Sb$_{2}$SiZn in Pna2$_{1}$
functional: GGA-PBEsol
volume per atom: 27 A^3/atom

AsCs$_{2}$F$_{6}$Rb in Fm$\bar{3}$m
functional: GGA-PBEsol
volume per atom: 21 A^3/atom

SSe$_{3}$SnTi in Cm, (100) in-plane biaxial strain of +1%
functional: rev-vdW-DF2
volume per atom: 24 A^3/atom

Pb2ZrSnO6 in Pmm2, +1% biaxial strain in the (001) plane
functional: HSE
volume per atom: 14 A^3/atom

Al$_{5}$MgSc$_{4}$ in P4/mmm
functional: HSE
volume per atom: 19 A^3/atom

HgS in R3m
functional: PET-OMat-S (machine-learned potential)
volume per atom: 27 A^3/atom
lab value: HgS (F-43m): volume = 25.05 Å³/atom (diffraction)

O$_{3}$SrTi in R3m
functional: GGA-PBEsol
volume per atom: 12 A^3/atom
lab value: O3SrTi (Pm-3m): volume = 11.91 Å³/atom (diffraction)

Mo2B in P-31m
functional: GGA-PBEsol
volume per atom: 13 A^3/atom
lab value: Mo2B (I4/mcm): volume = 12.15 Å³/atom (diffraction)

Ag$_{4}$Bi$_{2}$CsLi in P3m1
functional: MACE-MPA-0 (machine-learned potential)
volume per atom: 30 A^3/atom

C40 Si$_{2}$Ta, +1% axial strain in the [11$\bar{2}$0] direction
functional: GGA-PBEsol
volume per atom: 14 A^3/atom
lab value: unstrained Si2Ta (P6422): volume = 14.47 Å³/atom (diffraction)

Ge$_{4}$Se$_{3}$Sn$_{2}$Te$_{3}$ in C2/m
functional: BEEF-vdW
volume per atom: 29 A^3/atom

MoO$_{12}$W$_{3}$ in I4mm, +2.4% axial strain in the [100] direction
functional: LAK
volume per atom: 14 A^3/atom